NaO2Sb in C2/c; DD-PBE0; computed bandgap energy: 2.80 eV
AuNi3Sn2 in P6/mmm; r²SCAN; density: 10.16 g/cm3; average nearest-neighbor distance: 2.594 angstrom; a-axis length: 5.233 angstrom; cell parameter along the c axis: 4.205 angstrom; ⟨d⟩ from the Au site to its 6 NNs: 2.616 angstrom
Nd2PtCu in Amm2; PBEsol; density: 10.17 g/cm3; average nearest-neighbor distance: 2.825 angstrom; a-axis length: 4.339 angstrom; lattice parameter b: 3.896 angstrom; cell parameter along the c axis: 10.57 angstrom; ⟨d⟩ from the Nd site to its 7 NNs: 3.005 angstrom
InPSeSn in P3m1; r2SCAN+rVV10; formation energy per atom: -0.30 eV atom⁻¹
MoTaW2 in Imm2; EAM (force field); lowest Γ-point phonon frequency excluding acoustic modes (imaginary reported as negative): 123.5 1/cm
rutile GeO2 in P42/mnm, +0.8% uniaxial strain along [001]; r²SCAN; volume per atom: 9.4 A^3/atom [experiment: unstrained GeO2 (P42/mnm): volume 9.20 Å³/atom (diffraction)]
ordered Zr3In0.5Ga0.5 in Pm-3; SevenNet-l3i5 (machine-learned potential); formation energy per atom: -0.26 eV atom⁻¹
ordered Al0.5Ga0.5Pd in Cmcm; r2SCAN+SOC; formation energy per atom: -0.72 eV atom⁻¹
ordered Si0.75Ge0.25Cl2 in Pm; r2SCAN+D3(BJ); effective mass of electrons: 0.41 mₑ
IInO6Sr in P312; GAM; effective mass of electrons: 0.46 mₑ
Ag5Sr in P6/mmm, using the SrMg5 cell parameters; vdW-DF2; lowest Γ-point phonon frequency excluding acoustic modes (imaginary reported as negative): 25.12 1/cm
GaHf4P in I422; PBEsol; volume per atom: 18.1 A^3/atom
GeSi7 in P-4m2, +4.5% biaxial strain in the (001) plane, other dimensions held; LDA (remark: doubtful: the gap is so narrow that the bands may be crossed or inverted); computed bandgap energy: 0.09 eV
L10 PtZn; r²SCAN; density of electronic states g(E) within roughly 0.2 eV on either side of the Fermi level: 0.210 states/eV per atom; mean Fermi velocity ⟨vF⟩: 11.33 10⁵ m/s
CuHfPdSn in F-43m; PET-MAD-S 1.6 (machine-learned potential); shear modulus (VRH average): 33.30 GPa; polycrystalline Young's modulus (Hill): 92.28 GPa; elastic stiffness c11: 154.1 GPa; elastic stiffness c12: 124.5 GPa; elastic stiffness c44: 56.84 GPa; Poisson's ratio from the Hill-averaged bulk and shear moduli: 0.386
CsBrF6 in R-3m, +2.25% biaxial strain in the (11-20) plane; AM05; computed minimum direct energy gap: 4.143 eV
Ag3F7Ti in Cm; PBEsol; volume per atom: 13.5 A^3/atom
Sc3As2S in Immm, at 10 GPa; r²SCAN; a-axis length: 3.701 angstrom; lattice parameter b: 5.240 angstrom; cell parameter along the c axis: 11.10 angstrom; density: 4.886 g/cm3; average nearest-neighbor distance: 2.610 angstrom; minimum first-shell distance around Sc: 2.600 angstrom
NbPdWZr in Immm; HSEsol; volume per atom: 16.8 A^3/atom
MoO4Zn in I4_1/a; PET-MAD-S 1.6 (machine-learned potential) (remark: without LO-TO splitting); highest-frequency Γ mode without LO–TO splitting: 863 1/cm [experiment: MoO4Zn (P2/c): highest zone-centre phonon 878 cm⁻¹ (powder, FT-Raman)]
CoNb4PdTi6 in I4/mmm, under biaxial strain of +1.5% in the (110) plane; r²SCAN; volume per atom: 16.4 A^3/atom
PdSnTi in P6_3/mmc; r²SCAN; density of electronic states g(E) within roughly 0.2 eV on either side of the Fermi level: 0.846 states/eV per atom; directionally averaged bare plasma frequency: 4.394 eV; ab-plane unscreened plasma frequency: 2.982 eV; Drude plasma energy ħω_p along the c axis: 6.335 eV; ⟨ρλ⟩ (orientational average): 9.896 10⁻¹⁶ Ω m²; in-plane ρλ product: 21.76 10⁻¹⁶ Ω m²
CaS3 in Aea2; vdW-DF3-opt2; formation energy per atom: -1.18 eV atom⁻¹
chalcopyrite CuGaSe2 in I-42d; MS-PBEl; computed bandgap energy: 0.27 eV [experiment: band gap 1.67 eV (chalcopyrite, direct)]
ordered Sn0.5Ge0.25Si0.25 in R3m, under biaxial strain of -3% in the (0001) plane; LDA; volume per atom: 26.2 A^3/atom
Ge2HfPt in P4/nmm; mBEEF; formation energy per atom: -0.63 eV atom⁻¹
Ag2ZnSnS4 in I-4; PET-OMAD-S (machine-learned potential); volume per atom: 22.3 A^3/atom
Mo4V in R-3m; PBEsol (remark: without LO-TO splitting); highest-frequency Γ mode without LO–TO splitting: 272 1/cm
IO6ScSn in P312; mBJ (remark: doubtful); reciprocal of the direction-averaged inverse hole effective mass: 0.656 mₑ
MoS4Zr in Cm; LDA; density of electronic states g(E) within roughly 0.2 eV on either side of the Fermi level: 0.609 states/eV per atom
AsGa4NPSb in I-4; PET-OMat-S (machine-learned potential); formation energy per atom: -0.22 eV atom⁻¹
hexagonal Si2W in P6_222, ε_[11-20] = -0.8%, uniaxial; PET-MAD-S 1.6 (machine-learned potential); volume per atom: 13.2 A^3/atom [experiment: unstrained Si2W (I4/mmm): volume 13.48 Å³/atom (diffraction)]